Simulation summary

SnPbSi2O8 (Cmm2), in the SnGeSi2O8 lattice
functional: DFT (LDA)
theoretical minimum direct band gap: 1.960 eV

Y2H2SeS3 (Pm), +1.5% uniaxial strain along [010], other dimensions held
functional: HSE06+D3(BJ)
theoretical minimum direct band gap: 3.189 eV
strain energy: 1.224 meV per atom
longitudinal stress in uniaxial tension (+) or compression (−): 1.234 GPa

GaAl5P6 (P-4m2), at 2 GPa
functional: M08-SO
theoretical minimum direct band gap: 4.119 eV

Ga2AlN3 (I-4m2), at 10 gigapascals
functional: GW (G0W0 from r2SCAN)
theoretical minimum direct band gap: 4.430 eV
lab value: Ga2AlN3 (alloy, P63mc): band gap 4.09 eV (film, photoluminescence peak)

Ag2O3 (Fdd2), -3% biaxial strain in the (100) plane, other dimensions held
functional: PBEsol+D3
theoretical minimum direct band gap: 0.884 eV

LaCl2I (R-3m)
functional: DFT (r2SCAN)
theoretical minimum direct band gap: 2.869 eV

AuPS2 (Pm)
functional: HSE06+D3
theoretical minimum direct band gap: 1.715 eV

CuScCl4 (I-4), in the CuInCl4 lattice
functional: DSH
theoretical minimum direct band gap: 6.556 eV

Cu2InGaTe4 (I-42m), biaxially strained by +0.5% in the (001) plane
functional: hybrid DFT (HSE06)
theoretical minimum direct band gap: 0.793 eV
strain energy: 0.306 meV per atom
⟨σ_∥⟩ (tension positive): 0.331 GPa
lab value: Cu2InGaTe4 (alloy, I-42d): band gap 1.27 eV (film, optical absorption)

MgIn2HfO6 (R3)
functional: SCAN
theoretical minimum direct band gap: 3.236 eV

Ca4S3Se (P4/mmm), at 1.5 GPa
functional: hybrid DFT (HSE06)
theoretical minimum direct band gap: 3.173 eV

B1 AlN, [110], [001] shear strain component = +2.4%
functional: TPSSh
theoretical minimum direct band gap: 6.616 eV
lab value: AlN (F-43m): smallest direct gap 5.93 eV (film, spectroscopic ellipsometry)

BaCaAuAs (F-43m), in the BaCaAuSb lattice
functional: hybrid DFT (HSE06)
theoretical minimum direct band gap: 1.203 eV

GaAl2As3 (P3m1), (11-20)-plane biaxial strain: +2.4%, cell clamped out of plane
functional: hybrid DFT (HSE06)
theoretical minimum direct band gap: 1.565 eV

InAlN2 (Pmc21), (010)-plane biaxial strain: -2.4%, cell clamped out of plane
functional: HSE03
theoretical minimum direct band gap: 2.516 eV
lab value: Al0.5In0.5N (alloy, wurtzite, P63mc): optical gap 2.56 eV (film, sputtered on sapphire, degenerate n-type 10^20-10^21 cm-3, Burstein-Moss shifted)

GaAl3N4 (P-4m2), biaxially strained by -1% in the (100) plane
functional: ωB97X
theoretical minimum direct band gap: 9.699 eV
lab value: Al0.75Ga0.25N (alloy, wurtzite, P63mc): band gap 5.25 eV (film, 300 K, deep-UV photoluminescence)

SrBaNBr (R-3m)
functional: r2SCAN+D3(BJ)
theoretical minimum direct band gap: 1.766 eV

HfSi5C6 (R3)
functional: evGW@r2SCAN
theoretical minimum direct band gap: 3.162 eV

Sr2IrH5 (I4mm), ε_[001] = +2.4%, uniaxial
functional: hybrid DFT (HSE06)
theoretical minimum direct band gap: 1.296 eV
strain energy: 2.140 meV per atom
longitudinal stress in uniaxial tension (+) or compression (−): 2.058 GPa

BaMgB2O5 (C2)
functional: PBEsol+D3(BJ)
theoretical minimum direct band gap: 4.626 eV

CaRhO6I (P312)
functional: DD-RSH-CAM
theoretical minimum direct band gap: 5.180 eV

SnO2 (Pbca)
functional: CAM-B3LYP
remark: doubtful: this method may have relaxed the cell to another structure than the given one
theoretical minimum direct band gap: 5.469 eV
lab value: SnO2 (rutile, P42/mnm): band gap 3.8 eV (powder, UV-vis-NIR diffuse reflectance)

K3NaMoWO8 (P3m1), under uniaxial strain of +1% in the [11-20] direction, other dimensions fixed
functional: SCAN0
remark: doubtful: the cells may differ in a second way, such as a distortion that only some of them made, so their differences needn't come from the stated change
theoretical minimum direct band gap: 7.400 eV

SrGeAs2O8 (C2/m), on the lattice of BaGeAs2O8
functional: N12-SX
theoretical minimum direct band gap: 5.147 eV

HfTi2SnC4 (P3m1)
functional: DFT-PBEsol
theoretical minimum direct band gap: 0.694 eV

Au2HgSiS3Te (Cm), (001)-plane biaxial strain: +2.25%, cell clamped out of plane
functional: hybrid DFT (HSE06)
theoretical minimum direct band gap: 1.102 eV
strain energy: 3.900 meV per atom
⟨σ_∥⟩ (tension positive): 0.975 GPa

MgSiPSb (I212121)
functional: DD-r2SCANH
theoretical minimum direct band gap: 1.512 eV

CdLa2SiO6 (R-3)
functional: hybrid DFT (HSE06)
theoretical minimum direct band gap: 5.878 eV

LiCa2NTe (P4/mmm)
functional: HSE12
theoretical minimum direct band gap: 1.616 eV

Sr3GeO5 (P-43m), at 20 gigapascals
functional: TPSSh
theoretical minimum direct band gap: 3.796 eV

InGa2Al3Sb6 (P3m1), biaxially strained by +2% in the (11-20) plane
functional: r2SCAN50
theoretical minimum direct band gap: 2.541 eV

Rb2CdF2I2 (I4/mmm), (001)-plane biaxial strain: -1.5%, cell clamped out of plane
functional: DFT (r2SCAN)
theoretical minimum direct band gap: 3.020 eV